Simulation summary

CuCdVO<sub>4</sub> [No. 63], (112) facet by r2SCAN+U+rVV10 => surface energy 0.9 J/m²
Zn<sub>15</sub>V<sub>16</sub>SbO<sub>48</sub> [No. 1] by r2SCAN+U => formation energy -2.1 eV per atom
Sc<sub>8</sub>ZrTi<sub>9</sub>B<sub>36</sub> [No. 166] by DFT-r2SCAN => formation energy -1.0 eV per atom
LiMg<sub>2</sub>Ga [No. 225] by DFT-r2SCAN => volume 18 Å³ per atom; vs experiment: volume = 17.72 Å³/atom (diffraction)
VMo2O6 [P42/mnm] by DFT-HSE06 => formation energy -2.1 eV per atom
Pd<sub>8</sub>In<sub>2</sub>Te [No. 123] by DFT-r2SCAN => magnetic moment 0.0 μB per atom
Sb<sub>3</sub>AsSe<sub>6</sub> [No. 11], start: HSE06 by GW (G₀W₀@HSE06) => theoretical band gap 0.5 eV
Ca<sub>3</sub>PdP<sub>2</sub> [No. 62] by DD-RSH-CAM with spin-orbit coupling => theoretical band gap 0.7 eV
Ba<sub>2</sub>Ru<sub>3</sub>O<sub>10</sub> [No. 12], neutral O vacancy (V<sub>O</sub>), at the O-rich extreme by DFT-r2SCAN => formation energy 1.1 eV
alpha-gallium(III) oxide, ion: Cu, by: interstitial, directions: 1 by r2SCAN+U (on a learned potential's structures, which DFT didn't relax again where its forces were small, with any size correction from that potential's own relaxations) => migration barrier for interstitial Cu along the easiest path 1.256 eV
C49 titanium disilicide [No. 63] by DFT-PBEsol => volume 14 Å³ per atom; vs experiment: TiSi2 (Fddd): volume = 14.14 Å³/atom (diffraction)
La9Ni5O19 [Fmm2] by r2SCAN+U => bulk modulus 132 GPa
lanthanum borate (LaBO<sub>3</sub>) [No. 62] by DFT-r2SCAN => magnetic moment 0.0 μB per atom
NbNiB<sub>3</sub> [No. 63], compare: mixture by RPBE against the same mixture relaxed again => energy in RPBE above the mixture of its competing phases 29 meV per atom
MgCd2TeSe2 [Cmc21] by r2SCAN+rVV10 => formation energy -0.9 eV per atom
Nd<sub>3</sub>Zn<sub>4</sub>Si<sub>4</sub> [No. 71] by DFT-r2SCAN => bulk modulus 92 GPa
Zn(IO<sub>3</sub>)(OH) [No. 9] by DD-r2SCANH with spin-orbit coupling => excess of the least direct gap over the band gap by DD-r2SCANH 0.22 eV
Ba<sub>3</sub>Pd<sub>2</sub>As<sub>3</sub> [No. 63] by r2SCAN+rVV10 => bulk modulus 55 GPa
CrN2 [P63/mmc], interstitial F by DFT-r2SCAN => binding energy of one added F atom -4.75 eV, volume that one added F atom takes up 15.7 Å³, change of the cell's net moment with one F atom added 1 μB
YNiB<sub>4</sub> [No. 139] by r2SCAN+rVV10 => bulk modulus 199 GPa
Th<sub>2</sub>FeAl<sub>4</sub>Ge<sub>2</sub> [No. 139] by DFT-r2SCAN => shear modulus 69 GPa, Young's modulus 166 GPa
MgAl2Si2 [P-3m1], (0001) surface by DFT-r2SCAN => adsorption energy of F by r2SCAN -2.353 eV
Lu<sub>2</sub>ZrO<sub>5</sub> [No. 63] by DFT-r2SCAN => magnetic moment 0.0 μB per atom
Y<sub>3</sub>Ir [No. 62] by DFT-r2SCAN => volume 27 Å³ per atom